HSE06@PBE run on NaGe2N3 (Cmc21), under uniaxial strain of -1.5% in the [010] direction finished: calculated smallest direct gap = 3.789 eV
HSE06@PBE run on BeZnSeTe (Pmm2) finished: calculated smallest direct gap = 2.170 eV
r2SCAN+D3(BJ)-ATM run on Ti2SnBa3O9 (P4/mmm), (100) plane strained biaxially by -0.5% finished: calculated smallest direct gap = 2.384 eV
AM05 run on Zn3Mg4O7 (Imm2) finished: calculated smallest direct gap = 2.295 eV
DFT (LDA) run on MoS2, free-standing 2D crystal, uniaxial strain of +1.6% in the sheet plane, transverse to the shortest primitive vector, no Poisson relaxation finished: calculated smallest direct gap = 1.774 eV
HSE06@PBE run on Zn3S2Se (Cc), under uniaxial strain of -0.8% in the [100] direction finished: calculated smallest direct gap = 3.212 eV
DFT-HSE06 run on InN finished: calculated smallest direct gap = 0.605 eV [experiment: band gap = 0.7 eV (300 K, direct)]
mBJ run on cristobalite-type BPO4, (001) plane strained biaxially by -0.8% finished: calculated smallest direct gap = 10.35 eV
vdW-DF-cx run on delta-GaSe (P63mc), +2.4% biaxial (0001) strain at constant perpendicular cell length finished: calculated smallest direct gap = 0.326 eV [experiment: GaSe (P63mc): band gap = 2.3 eV (film, 3 layers, 77 K, scanning tunnelling spectroscopy)]
TASK run on TiSiC2 (R3m) finished: calculated smallest direct gap = 1.975 eV
HSE06@PBE run on chalcopyrite ZnSiAs2 finished: calculated smallest direct gap = 1.749 eV [experiment: smallest direct gap = 2.13 eV (300 K, A transition, electroreflectance)]
DFT-PBEsol run on InScAlN3 (Imm2) finished: calculated smallest direct gap = 2.043 eV
WC run on Sn2S3Se, free-standing 2D crystal finished: calculated smallest direct gap = 1.160 eV
DFT-PBEsol run on ZnCd2SeTe2 (P3m1), (10-10) plane strained biaxially by +0.8% (remark: doubtful: the gap is so narrow that the bands may be crossed or inverted) finished: calculated smallest direct gap = 0.042 eV
GW (G0W0@PBEsol) run on ZnMgO2 (Cmmm) finished: calculated smallest direct gap = 3.727 eV [experiment: ZnMgO2 (alloy, P63mc): band gap = 4.5 eV (film)]
HSE06@PBE run on Nb2O5 (Pmmn), (010) plane strained biaxially by -3% finished: calculated smallest direct gap = 4.473 eV [experiment: unstrained Nb2O5 (orthorhombic, Pbam): band gap = 3.5 eV]
GW (G0W0@PBEsol) run on ScYO3 (P63/mmc), under uniaxial strain of +1.6% in the [1-100] direction finished: calculated smallest direct gap = 5.382 eV
DFT (LDA) run on PtS2, sheet finished: calculated smallest direct gap = 1.901 eV
GW (G0W0@PBE) run on WSeTe (P63mc), -2.25% biaxial strain in the (0001) plane, other dimensions held finished: calculated smallest direct gap = 1.590 eV
mBJ run on Ti2AgScO6 (I-42m) finished: calculated smallest direct gap = 1.949 eV
GW (G0W0@PBE) run on Al4PAs3 (Pmm2) finished: calculated smallest direct gap = 2.064 eV
HSE06@PBE run on SnSSe (P3m1) finished: calculated smallest direct gap = 1.381 eV
PBE0@PBE run on NaNbO3 (R3m) finished: calculated smallest direct gap = 5.949 eV [experiment: NaNbO3 (Pbcm): smallest direct gap = 4.45 eV (295 K, spectroscopic ellipsometry)]
DFT-HSE06 run on V2ScK2CsO8 (P-3m1), under uniaxial strain of -3% in the [11-20] direction finished: calculated smallest direct gap = 4.686 eV
DFT-r2SCAN run on ZnMg2O3 (P-6m2) finished: calculated smallest direct gap = 2.989 eV
r2SCAN+D4 run on GaIn3TeSe3 (P3m1), (0001) plane strained biaxially by -1.2% finished: calculated smallest direct gap = 0.469 eV
PW91 run on Zn5Mg3Te8 (Pm) finished: calculated smallest direct gap = 1.490 eV
HSE06@PBE run on In4GaP4As (Cm), -1% biaxial strain in the (001) plane (remark: doubtful: the k-mesh, or the interpolation on it, may be too coarse) finished: calculated smallest direct gap = 1.204 eV
DFT-PBE run on AlScO3 (R3c) finished: calculated smallest direct gap = 4.843 eV
mBJ run on TaScO4 (Cmc21) finished: calculated smallest direct gap = 4.681 eV
HSE06@PBE run on SrBaLi2H6 (P4/mmm) finished: calculated smallest direct gap = 2.988 eV
r2SCAN+D3(BJ)-ATM run on NaI (Fm-3m) finished: calculated smallest direct gap = 4.528 eV [experiment: band gap = 5.8 eV]